We ran DD-RSH-CAM on thortveitite-type calcium pyroarsenate and found that its calculated maximum gap around the Fermi energy is 8.326 eV and its calculated gap between the highest occupied and lowest unoccupied levels is 8.326 eV.

We ran PBEsol on a Sb substitutional on Si in zirconium silicate (ZrSiO4) (I4_1/amd, No. 141) (1 in 6) and found that its calculated maximum gap around the Fermi energy is 2.572 eV and its calculated gap between the highest occupied and lowest unoccupied levels is 0.000 eV. In the lab, undoped ZrSiO4 (I41/amd) shows a band gap of 7.1 eV (estimate from synchrotron-excited luminescence spectra).

We ran WC on a Sn substitutional on Ag (site 1 of 2) in silver thiophosphate (Ag3PS4) (Pmn2_1, No. 31) (1 in 12) and found that its calculated maximum gap around the Fermi energy is 0.743 eV and its calculated gap between the highest occupied and lowest unoccupied levels is 0.000 eV. When undoped Ag3PS4 (Pmn21) is measured, the band gap is 2.43 eV (powder, diffuse reflectance).

We ran LDA on a N substitutional on S (5-fold site) in Ge3S2SnTe2 (Pm, No. 6) (1 in 8) and found that its calculated maximum gap around the Fermi energy is 0.350 eV and its calculated gap between the highest occupied and lowest unoccupied levels is 0.000 eV.